Calculated properties

With HSE06, we obtain for MgC$_4$N$_2$H$_4$Cl$_2$ in Cmmm a calculated E$_{gap}$ of 3.9 eV.
With r2SCANh, we obtain for Cu2CdSiS4 in Pmn21 a calculated E$_{gap}$ of 2.2 eV. When it is measured, the band gap is 2.45 eV (wurtz-stannite, 300 K, indirect).
Calculations on Al$_2$(C$_8$H$_{22}$N$_2$)(PO$_4$)$_2$F$_2$ in P$\bar{1}$ with HSE06 yield a calculated E$_{gap}$ of 7.3 eV.
Calculations on HgAl2S4 in I-4 with HSE06 yield a calculated E$_{gap}$ of 3.1 eV.
With HSE06, we obtain for orthorhombic InGdO$_3$ a calculated E$_{gap}$ of 4.2 eV.
Calculations on Cu$_2$Ba$_2$O$_3$ in C2/m with r2SCANh yield a calculated E$_{gap}$ of 3.1 eV.
Calculations on Al$_4$GdNd$_3$O$_{12}$ in Pm with HSE06 (remark: 4f levels left out) yield a calculated E$_{gap}$ of 5.6 eV.
With DD-r2SCANH with spin-orbit coupling, we obtain for Ta$_2$Ca$_2$O$_7$ in C2/m a calculated E$_{gap}$ of 7.9 eV.
With r2SCAN, we obtain for α-BiB$_3$O$_6$ in C2 a calculated E$_{gap}$ of 4.4 eV. In the lab, it shows a band gap of 4.55 eV (single crystal).
Calculations on Ca$_2$TeCl$_2$ in P$\bar{3}$m1 with HSE06 yield a calculated E$_{gap}$ of 3.6 eV.
With HSE06, we obtain for Na3AlF6 in P21/c a calculated E$_{gap}$ of 9.5 eV.
With r2SCANh, we obtain for AlLa$_3$O$_6$ in Cmc2$_1$ a calculated E$_{gap}$ of 5.6 eV.
With HSE06, we obtain for NaBO$_2$ in R$\bar{3}$c a calculated E$_{gap}$ of 6.0 eV.
With r2SCAN+rVV10, we obtain for TaCu$_2$RbTe$_4$ in Ama2 a calculated E$_{gap}$ of 1.4 eV.
Calculations on MgZrNb2O8 in P2 with r2SCAN yield a calculated E$_{gap}$ of 3.8 eV.
Calculations on Al$_6$MgO$_{10}$ in Cm with HSE06 yield a calculated E$_{gap}$ of 5.5 eV.
With DD-r2SCANH with spin-orbit coupling, we obtain for TiGa$_2$O$_5$ in Pnma a calculated E$_{gap}$ of 4.7 eV.
With HSE06, we obtain for AlYN$_2$ in Pna2$_1$ a calculated E$_{gap}$ of 3.5 eV.
With an optimally tuned hybrid with spin-orbit coupling, we obtain for LaYO2(O2) in Cm a calculated E$_{gap}$ of 6.7 eV.
With HSE06, we obtain for ZnAs$_2$ in I4$_1$22 a calculated E$_{gap}$ of 1.1 eV. As measured, ZnAs2 (P21/c) has a band gap of 0.9 eV (298 K).
Calculations on SbAsTe$_3$ in C2/m with G0W0 with spin-orbit coupling yield a calculated E$_{gap}$ of 0.3 eV.
Calculations on PdNa$_2$Se$_2$ in Cmc2$_1$ with HSE06+D3 yield a calculated E$_{gap}$ of 1.6 eV.
Calculations on Ga$_4$In$_2$O$_9$ in P$\bar{3}$c1 with HSE06 yield a calculated E$_{gap}$ of 3.7 eV.
Calculations on Er$_2$Si$_4$CN$_6$ in P2$_1$/c with DD-RSH-CAM (remark: 4f levels left out) yield a calculated E$_{gap}$ of 5.1 eV.